Pt$_{2}$Pd$_{8}$MgInGe$_{2}$ (I4/mmm) was studied in v2-sregTM, where its calculated VBM–CBM gap equals 0.00 eV.
K$_{2}$S$_{3}$ (Cmc2$_{1}$) was studied in DFT (PBEsol), where its formation enthalpy equals -0.84 eV atom⁻¹. Experimentally, it has a formation enthalpy of -0.969 eV per atom (at 298 K, from a table of recommended values).
The (110) surface of Y$_{2}$NiF$_{8}$ (C2/m) (11.0 Å thick film) was studied in SOGGA, where its conduction band minimum below the vacuum level equals 4.15 eV.
Within LAK, CoPO4 (Pnma) (remark: not the ground state) is found to have a largest atomic spin magnetic moment of 3.150 μB. When CoPO4 (Pnma) is measured, the ordered moment is 3.1 μB (for Co, neutron powder diffraction).
Within MS0, the (11-20) surface of Ag$_{6}$Al (R-3) (11.3 Å thick film) is found to have an electron work function of 4.17 eV.
The point defect $\mathrm{Pb_{Sn}}$ in YZnSn (P6$_{3}$/mmc) (1 of 12 replaced) was studied in HSE06 hybrid DFT, where its substitutional energy equals 0.45 eV.
Within rev-vdW-DF2, the point defect $\mathrm{Sb_{Si}}$ (next to 5 Si, 4 Ta and 1 W) in TaWSi$_{4}$ (C2/m) (1 of 24 replaced) (remark: doubtful: it includes the strain energy of another functional's geometry) is found to have a substitutional energy of 2.11 eV.
Sn substituting for Nb (5-fold site) in BaNb4O6 (P4/mmm) (1 in 16) was studied in DFT (PBEsol), where its electronic density of states near the Fermi level (within about 0.4 eV) equals 0.231 states/eV per atom.
The (100) surface of U$_{2}$Ir$_{2}$Sn (P4/mbm) (3.8 Å thick film) was studied in rVV10 (remark: doubtful), where its γ$_{surf}$ equals 1.75 J m⁻².
Within optB88-vdW, a neutral O vacancy (site 1 of 3) in BaO6Br2 (C2/c) (36-atom cell, from the pure elements) (remark: doubtful: it includes the strain energy of another functional's geometry) is found to have a defect formation enthalpy ΔH$_{f}$ of 0.82 eV.
Within r2SCAN meta-GGA, VCoGe (Pnma) is found to have an a of 6.020 Å, a length of lattice vector b of 3.634 Å, a lattice parameter c of 6.899 Å, a mass density of 8.033 g/cm³, a mean nearest-neighbor separation of 2.375 Å and an average distance from V to its 11 nearest neighbors of 2.680 Å.
The (11-20) surface of Ge$_{3}$C (R-3m) (3.6 Å thick film) was studied in MACE-MPA-0 (machine-learned potential), where its γ$_{surf}$ equals 0.36 J m⁻².
The (100) surface of D022 TaNi$_{3}$ (5.4 Å thick film) was studied in HSE06 hybrid DFT (remark: doubtful: it includes the strain energy of another functional's geometry), where its γ$_{surf}$ equals 2.97 J m⁻².
An ultrathin sheet of HfSn$_{2}$S$_{6}$ (C2/m) (2-layer-thick film) was studied in r2SCAN meta-GGA, where its ionization potential (IP) equals 6.93 eV.
Within r2SCAN meta-GGA, the point defect $\mathrm{Al_{Si}}$ in TcSi (P2$_{1}$3) (1 of 16 replaced) is found to have an a of 4.752 Å, an average distance from the impurity site to the 13 nearest atoms of 2.736 Å and a ΔV/V (per-atom volumes) of 0.452 %.
Within DFT (PBEsol), the neutral point defect $\mathrm{Cu_{Ag}}$ (5-fold site) in La$_{2}$Ag$_{3}$CuSn$_{4}$ (P-4m2) (supercell size: 30 atoms, reference: pure elements) is found to have a defect formation enthalpy ΔH$_{f}$ of -0.12 eV.
Within DFT (PBEsol), the point defect $\mathrm{Cr_{Fe}}$ in InFeF$_{3}$ (Pm-3m) (1 of 7 replaced) is found to have an a of 4.131 Å, an average distance from the impurity site to the 6 nearest atoms of 1.941 Å and a ΔV/V (per-atom volumes) of -0.094 %.
Within MACE-MPA-0 (machine-learned potential), Zr$_{2}$NiAu$_{3}$Al$_{2}$ (P3m1) is found to have an incompressibility of 140 GPa.
The neutral point defect $\mathrm{Va_{Te}}$ (8-fold site) in K$_{6}$MnTe$_{4}$ (P6$_{3}$mc) (supercell size: 44 atoms, reference: pure elements) was studied in r2SCAN+rVV10 (remark: doubtful: it includes the strain energy of another functional's geometry), where its defect formation enthalpy ΔH$_{f}$ equals 4.16 eV.
A neutral H interstitial in CsK2ScP2O8 (P-3m1) (28-atom cell) was studied in r2SCAN+rVV10, where its largest atomic spin magnetic moment equals 0.384 μB.
The neutral point defect $\mathrm{Zn_{Ag}}$ (14-fold site) in LaAg$_{9}$Zn$_{3}$ (P-1) (26-atom supercell) was studied in vdW-DF-cx, where its electronic density of states near the Fermi level (within about 0.4 eV) equals 0.407 states/eV per atom.
Ir substituting for W in WO3 (P4/nmm) (1 in 8) was studied in DFT-LDA (remark: doubtful), where its substitutional energy equals 7.09 eV.
Within HSE06 hybrid DFT, Ga$_{2}$Se$_{3}$ (I4$_{1}$md) is found to have a volume per atom of 28.4 Å3/atom. Experiment gives Ga2Se3 (Cc) a volume of 24.56 Å³/atom (diffraction).
Within LC-ωPBE, FrK2CrO4 (I-42m) is found to have a calculated energy gap between occupied and unoccupied states of 7.897 eV and a largest atomic spin magnetic moment of 0.814 μB.